DFT results

Crystal; Space group; System; Method; Remark; Result; measured
TaSi3C4; No. 38; neutral Si vacancy (site 1 of 2), vs. pure elements, 32 atoms/cell; SevenNet-0 (machine-learned potential); -; formation energy E_f 5.49 eV; -
ZrHf2Sc3N6; No. 12; -; GGA-PBEsol; without LO-TO splitting; ω_max(Γ) 588 cm⁻¹; -
MnCs2Se2; No. 72; neutral Mn vacancy, simulation box of 30 atoms; r²SCAN; not the ground state; "total magnetic moment per cell 23 Bohr magnetons; max. atomic spin moment m_s 4.408 Bohr magnetons"; -
Ti6GeSi2; No. 157; -; GGA-PBEsol; -; density of states N(E) averaged over approximately E_F ± 0.4 eV 0.718 states/eV per atom; -
AgLaFr2Br6; No. 225; neutral Br self-interstitial, simulation box of 40 atoms; HISS; -; "calculated largest spacing between adjacent energy levels near the Fermi level 4.167 eV; total magnetic moment per cell 1 Bohr magnetons; max. atomic spin moment m_s 0.638 Bohr magnetons"; -
Co3Sc2Ge; No. 194; -; SevenNet-0 (machine-learned potential); -; E_f -0.55 eV/atom; -
InZn2La; No. 51; Cd-for-In substitution, 1 in every 8 substituted; HSE06; -; density of states N(E) averaged over approximately E_F ± 0.4 eV 0.340 states/eV per atom; -
MoSi2-type PdTi2; No. 139; Au-for-Ti substitution, 1 in every 18 substituted; optB88-vdW; doubtful: it includes the strain energy of another functional's geometry; substitutional energy 0.35 eV; -
Pb2Fe3Ge; No. 187; -; v2-sregTM; -; net spin moment 1.07 μ_B/atom; -
In6Ag7; No. 166; -; r²SCAN; -; E_f -0.01 eV/atom; -
ordered In0.75Al0.25P(11-20); No. 166; 9.5 Å thin film; MS-PBEl; -; calculated energy band gap 0.00 eV; In0.75Al0.25P (alloy, P63mc): band gap 2.05 eV (nanostructure, 300 K, cathodoluminescence)
ordered La2AsTe0.5S0.5; No. 74; -; GGA-PBEsol; -; Θ_D (elastic) 269.4 K; -
Ba2IrBiO6; P-1; -; r²SCAN; doubtful; E_f -1.90 eV/atom; -
ordered Mg0.5Cd0.25Hg0.25Te; No. 38; I-for-Te substitution (next to 1 Cd, 1 Hg and 2 Mg), 1 in every 16 substituted; MACE-MPA-0 (machine-learned potential); -; substitutional energy 0.07 eV; -
BiBa2KO5; No. 71; N-for-O substitution (next to 1 Bi), 1 in every 20 substituted; r2SCAN+D3(BJ)-ATM; -; "calculated largest spacing between adjacent energy levels near the Fermi level 1.478 eV; calculated gap between the highest occupied and lowest unoccupied levels 1.478 eV"; -
Ir4PdNiSi4; No. 12; -; SevenNet-l3i5 (machine-learned potential); -; "transverse wave speed c_T in a polycrystalline solid 1.794 km/s; Θ_D (elastic) 248.4 K"; -
MnY2Se4; No. 141; I-for-Se substitution, 1 in every 16 substituted; r2SCAN+rVV10; doubtful: the moment doesn't fit the electron count, so bands are partly filled on this k-mesh; "total magnetic moment per cell 19.79 Bohr magnetons; max. atomic spin moment m_s 4.470 Bohr magnetons"; -
WHfMn2O8(010); No. 65; 3.5 Å thin film; GGA-PBEsol; not the ground state; max. atomic spin moment m_s 3.289 Bohr magnetons; -
Ga2Ir2FeTi2Mg; No. 115; neutral Fe antisite on the Mg site, vs. pure elements, 32 atoms/cell; r²SCAN; -; formation energy E_f 0.26 eV; -
ordered HfS1.5Se0.5; No. 6; two-dimensional structure, 4 monolayers; GAM; -; orientationally averaged effective hole mass (harmonic average) 0.247 m₀; -
BiLi2SbTe4; No. 10; -; r²SCAN; -; "calculated largest spacing between adjacent energy levels near the Fermi level 1.136 eV; calculated gap between the highest occupied and lowest unoccupied levels 1.136 eV"; -
elpasolite UNaCs2Cl6; -; -; OFR2; -; volume 31.2 A^3/atom; -
CuPd3Y4; No. 25; Sc-for-Y substitution (next to 7 Pd), 1 in every 16 substituted; BEEF-vdW; -; density of states N(E) averaged over approximately E_F ± 0.4 eV 0.713 states/eV per atom; -
Al3P2Sb(100); No. 44; 12.1 Å thin film; HSE06; -; surface energy σ 0.76 J m⁻²; -
AlCuPt2; No. 123; Zn-for-Al substitution, 1 in every 8 substituted; r²SCAN; -; substitutional energy 1.11 eV; -
Al2NP; P1; -; r²SCAN; -; electron band mass 0.41 m₀; -
SrMg5; P6/mmm; neutral H interstitial, 72-atom cell, Mg-rich; r²SCAN; -; formation energy E_f -0.23 eV; -
IrCo3Rh4Mn4Si4; No. 215; -; PET-OMat-S (machine-learned potential); -; bulk modulus 205 GPa; -
Ca3Zn2Ge4; C2/m; (010) surface, 6.3 Å film; HISS; -; calculated energy band gap 0.00 eV; -
Zn2Ca3Sr2; No. 2; -; r²SCAN; -; "length of lattice vector a 4.440 angstrom; b-axis lattice constant 6.903 angstrom; c-axis lattice parameter 9.440 angstrom"; -
Hf2MgC(11-20); No. 166; 8.1 Å thin film; r²SCAN; -; density of states N(E) averaged over approximately E_F ± 0.2 eV 0.751 states/eV per atom; -
L10 CuNi; -; -; LDA; -; density of states N(E) averaged over approximately E_F ± 0.4 eV 1.572 states/eV per atom; -